{"formula": "CsMg4PAs2", "sg": "P4/mmm", "xc": "vdW-DF-cx", "hole eff. mass (directional harmonic avg.) [m_0]": 0.508, "Voigt–Reuss–Hill shear modulus [GPa]": 22.53, "VRH Young's modulus [GPa]": 54.49, "elastic stiffness c11 [GPa]": 83.04, "elastic stiffness c12 [GPa]": 15.11}
{"formula": "In3SbSe2", "sg": "Immm", "case": "at p = 0.5 GPa", "xc": "r²SCAN", "wavenumber of the lowest-lying optical phonon at the Brillouin zone centre (negative if imaginary) [cm-1]": 37.41}
{"formula": "LiO8", "sg": "Cm", "case": "at p = 3 GPa", "xc": "PET-OMAD-S (machine-learned potential)", "mean atomic volume [Å^3/atom]": 9.8}
{"formula": "SrGaAlTe2S2", "sg": "Pnc2", "xc": "r²SCANh", "remark": "doubtful: it includes the strain energy of another functional's geometry", "SrGaAlTe4–SrGaAlS4 mixing energy (P4/nbm endmembers as reference) [meV/atom]": 51.52}
{"formula": "C54 titanium disilicide", "sg": "Fddd", "case": "uniaxial strain ε = -1.2% along [100]", "lab value": "unstrained TiSi2 (Fddd): volume 14.14 Å³/atom (diffraction)", "xc": "AM05", "mean atomic volume [Å^3/atom]": 13.6}
{"formula": "LiTlZrF6", "sg": "P312", "case": "(0001) biaxial strain, ε = +1.5%", "xc": "GGA-PBEsol", "static dielectric constant κ": 10.2}
{"formula": "Au2GaAlO4", "sg": "P-6m2", "xc": "GGA-PBEsol", "remark": "without LO-TO splitting", "highest-frequency Γ mode without LO–TO splitting [cm-1]": 763}
{"formula": "PbSc2SnO6", "sg": "R3", "xc": "MACE-MPA-0 (machine-learned potential)", "wavenumber of the lowest-lying optical phonon at the Brillouin zone centre (negative if imaginary) [cm-1]": 80.93}